Calculated properties

compound	space group	case	experiment	functional	remark	result
PtTe2	P-3m1	-	-	LDA	doubtful	mean magnitude of the group velocity on the Fermi surface 5.943 10⁵ m/s
HfTi4C2N3	Imm2	under biaxial strain of +1% in the (001) plane	-	PET-OMat-S (machine-learned potential)	-	volume 10 Å^3/atom
HgCd3S4	Cm	-	-	PBE	-	electron effective mass 0.08 m0
Ge5Si	P3m1	-	-	MACE-MPA-0 (machine-learned potential)	-	formation energy 0.0 eV atom⁻¹
L12 PtAu3	-	uniaxially strained by +0.5% along [111]	-	PBEsol	doubtful: the k-mesh, or the interpolation on it, may be too coarse	density of states N(E) averaged over approximately E_F ± 0.2 eV 0.468 states/eV per atom; mean magnitude of the group velocity on the Fermi surface 6.832 10⁵ m/s
rhombohedral Bi	R-3m	+3% uniaxial strain along [1-100]	unstrained Bi (R-3m): volume 35.07 Å³/atom (78 K, diffraction)	MACE-MPA-0 (machine-learned potential)	doubtful: it relaxed to a cell whose proportions differ from the given one's by over 8%	volume 37 Å^3/atom
MnCoAsCl	P3m1	at 4 GPa	-	MACE-MPA-0 (machine-learned potential)	-	volume 17 Å^3/atom
ScBN2	Pmmn	-	-	PBE	-	density of states N(E) averaged over approximately E_F ± 0.2 eV 0.136 states/eV per atom